Formula	Symmetry	Case	observed	Theory	Remark	Total magnetic moment per atom [μB per atom]
FeCo2Pb	Fm-3m	-	-	DFT (PBEsol)	-	1.39
KNiGaF6	P312	↑↑ spin arrangement	-	WC	-	0.22
TaVSSe3	P3m1	-	-	LDA (VWN)	-	0.03
FeCo15Ni4	P4/mmm	P = 5 GPa	-	DFT (r2SCAN)	-	1.63
LiCa2RuO6	I4/m	+1.6% axial strain in the [110] direction	-	r2SCAN+D3(BJ)-ATM	-	0.10
PbMn2Cl6	P-31m	-	-	RS-DDH	-	1.11
CrMnAs	P4/nmm	-	-	DFT (LDA)	doubtful	0.52
MnNi	P4/mmm	at the lattice parameters of MnPd	-	DFT (r2SCAN)	-	0.00
URh2Si2	Fmmm	+1.5% biaxial strain in the (110) plane	-	DFT (r2SCAN)	-	0.00
CrPt6Cu	Fm-3m	P = 4 GPa	-	DFT (PBEsol)	doubtful	0.26
Hf2FeIr3	Cmmm	+1.5% axial strain in the [001] direction	-	N12	-	0.29
V2AgTe4	P3m1	-	-	rev-vdW-DF2	-	0.08
Cr2PdTe6	P-31m	at 4 GPa	-	DFT (r2SCAN)	-	0.57
Y2Co4SiGe	Amm2	ferromagnetic	-	DFT (r2SCAN)	-	0.23
Fe3GaAl2	P4/mmm	-	-	hybrid DFT (HSE06)	doubtful	0.88
MnPt5Ga4	P4/mmm	-	-	optB86b-vdW	-	0.41
L12 Mn3Ge	Pm-3m	-0.8% biaxial strain in the (111) plane	unstrained Mn3Ge (D0_22, I4/mmm): saturation moment per atom = 0.23 μB (298 K, composition Mn3.4Ge)	LAK	-	2.39
Zr4Fe7Ge6	Im-3m	+4.5% biaxial strain in the (001) plane	-	DFT (r2SCAN)	-	0.99
CrMoO3	R-3c	-	-	PBEsol+SOC	-	0.77
nickel(III) chloride	R-3	-	-	rev-vdW-DF2	-	0.25
Pd8Ni3Pt	P1	-	-	hybrid DFT (HSE06)	-	0.53
plutonium	I4/mmm	-	-	AM05	-	0.00
plutonium(III) oxyfluoride	P4/nmm	-	-	hybrid DFT (HSE06)	-	1.67
LuMnOTe2	C2/m	-	-	PBEsol+SOC	-	0.78
Mn2CoGe	F-43m	P = 16 GPa	Mn2CoGe (F-43m) at ambient pressure: saturation moment per atom = 0.7475 μB (polycrystal, 5 K, SQUID)	mBEEF	doubtful	0.75
CoAu5	P4/mmm	-	-	r2SCAN+rVV10	-	0.34
Ti2Pt6B	Fm-3m	-	-	DFT (r2SCAN)	-	0.31
NpNi2Ge2	I4/mmm	-	-	hybrid DFT (HSE06)	not the ground state	0.73
Ca2RuAuO6	R3	-	-	hybrid DFT (HSE06)	-	0.10
ZnCdMnNbO6	P1	ferromagnetic (001) sheets with alternating magnetization	-	r2SCAN+rVV10	-	0.00
FeNb2S6	Cm	Cm chemical order, 56% hetero-pairs	-	mTASK	-	0.01
CaMn2O3	Cmmm	at the lattice parameters of CaCu2O3	-	hybrid DFT (HSE06)	-	1.29